DFT results

ReWS3Te (P2_1/m), sheet, N = 2 layers by rVV10 -> DOS near EF (about ±0.2 eV) 0.452 states/eV per atom
CrNbP (Pnma), Zr_{Nb} defect, 25% Zr-doped by revPBE (remark: doubtful: the cell's symmetry or starting geometry may have kept it from a lower structure) -> DOS near EF (about ±0.4 eV) 0.791 states/eV per atom, spin polarization P close to the Fermi level 24.63 %, cell spin magnetic moment 5.459 μB, largest single-site spin moment (m_max) 1.327 μB
BiSnSbTe4 (R3m) by PET-OMat-S (machine-learned potential) (remark: doubtful: it includes the strain energy of another functional's geometry) -> enthalpy of formation -0.21 eV atom⁻¹
Bi6TeSe5 (P3m1), Se_{Bi}⁰ defect (site 1 of 6), relative to the pure elements, supercell of 36 atoms by PET-OMAD-S+D3(BJ) (machine-learned potential) -> energy of formation -0.35 eV
pyrite platinum diphosphide(001) surface, 5.7-Å-thick slab by DFT (r2SCAN) -> ionization potential (IP) 5.59 eV
Zn4CdS5 (R3m) by DFT-PBEsol -> elastic modulus C13 46.71 GPa, elastic modulus C33 139.5 GPa, elastic modulus C44 24.26 GPa
MgCd3 (Pm-3m) by PBE+D3(BJ) -> calculated Eg 0.00 eV [expt.: MgCd3 (DO_19, P63/mmc): band gap 0 eV (a metal, no gap)]
GaRu3 (P6_3/mmc) by LDA (VWN) -> DOS near EF (about ±0.4 eV) 1.290 states/eV per atom
GeSiO4(110) surface (I4_1md), 6.5-Å-thick slab by DFT-PBEsol -> ionization potential (IP) 8.49 eV
gold (Au) (I4/mmm), (001) surface plane, 8.6-Å-thick slab by DFT-PBE (remark: doubtful) -> DOS near EF (about ±0.2 eV) 0.316 states/eV per atom
shandite-type Sn2Ni3S2 by PET-OMat-S (machine-learned potential) -> enthalpy of formation -0.40 eV atom⁻¹
SnZr2HfO8 (P-42m) by DFT-PBE -> density ρ 7.375 g/cm^3, avg. NN distance rNN 2.075 angstrom, a 5.157 angstrom, length of lattice vector c 5.145 angstrom, mean bond length at the Zr site for 4-fold coordination 2.147 angstrom, mean bond length at the Sn site for 4-fold coordination 1.994 angstrom
AgCuBr2 (R3m), (11-20) surface, 8.4 Å film by HSEsol -> calculated lowest direct bandgap 2.405 eV
KRbH2 (R-3m), Ba_{K} defect, 1/7 substitution by HSEsol -> calculated widest DOS gap near the Fermi level EF 3.207 eV, calculated occupied-unoccupied gap 0.143 eV, largest single-site spin moment (m_max) 0.094 μB
TiHfSe4 (P-3m1), O_{i}⁰ defect, 24 atoms/cell by PBE+D3(BJ) -> maximum atomic displacement in the host lattice 1.048 angstrom
SnSi4C3Ge2 (P3m1), V_{Ge}⁰ defect (4-fold site), 30 atoms/cell by WC -> DOS near EF (about ±0.4 eV) 0.158 states/eV per atom
zinc metastannate (ZnSnO3) (R32), Bi_{Sn} defect, 1/8 substitution by DFT (LDA) -> largest single-site spin moment (m_max) 0.149 μB
NiPdGeSi(010) surface (P2_1/m), 3.4-Å-thick slab by DFT-PBE -> avg. NN distance rNN 2.283 angstrom, slab thickness between the outermost nuclei 3.104 angstrom, separation of the closest pair of atoms 2.207 angstrom
SiGeC2 (P-4m2), N_{C} defect (next to 4 Si), 1/16 substitution by DFT (r2SCAN) -> a 3.154 angstrom, length of lattice vector c 8.875 angstrom, mean distance between the dopant and its 4 nearest neighbours 1.935 angstrom, volumetric strain based on volume per atom -0.639 %
Tl2RbCsCl6 (F-43m) by PET-OMat-S (machine-learned potential) -> enthalpy of formation -1.47 eV atom⁻¹
LaCu2Ge2 (I4/mmm) by DFT-PBEsol -> a 4.177 angstrom, length of lattice vector c 10.09 angstrom, density ρ 7.762 g/cm^3, avg. NN distance rNN 2.594 angstrom, separation of the closest pair of atoms 2.439 angstrom [expt.: a = 4.265, c = 10.17 Å (CeAl2Ga2 type)]
Ta2NbSi6 (C222), (001) surface, 13.1 Å film by PET-OMAD-S (machine-learned potential) -> γ_surf 2.29 J m-2
TiSnSe4 (P2/m), As substituting for Se (next to 1 Sn and 2 Ti), 1 in 16 by DFT (LDA) -> DOS near EF (about ±0.4 eV) 0.329 states/eV per atom
Ti2Na2Sb2O (I4/mmm), Sb_{i}⁰ defect, relative to the pure elements, supercell of 35 atoms by DFT-PBEsol -> energy of formation 2.75 eV
Ga4Tl4SeSTe6 (Amm2) by DFT-PBE -> enthalpy of formation -0.41 eV atom⁻¹
OsZr(110) surface (Pm-3m), 13.9-Å-thick slab by DFT (r2SCAN) -> work function Φ 4.32 eV
cubic cadmium selenide (F-43m) by DFT-PBEsol -> cell volume per atom 28.3 A^3/atom [expt.: CdSe (P63mc): volume 28.05 Å³/atom (diffraction)]
W2SSe3 (P3m1), Bi_{W} defect (next to 3 S and 3 Se), 1/8 substitution by PET-OMat-S (machine-learned potential) (remark: doubtful: it includes the strain energy of another functional's geometry) -> substitution energy E_sub 4.91 eV
C3Si5(11-20) surface (R3m), 7.9-Å-thick slab by DFT (r2SCAN) (remark: doubtful: it includes the strain energy of another functional's geometry) -> γ_surf 1.57 J m-2
Ga2Tl2TeSe3 (Fmm2) by PW91 (remark: doubtful: it includes the strain energy of another functional's geometry) -> enthalpy of formation -0.49 eV atom⁻¹
titanium disilicide (TiSi2), (001) film, thickness ~11 Å, Zr replacing the outermost Ti atoms by DFT-PBE -> work function Φ 2.99 eV
rutile-type ZrO2 (P42/mnm), (100) surface, 12.3 Å film by HSE06@PBE -> ionization potential (IP) 8.75 eV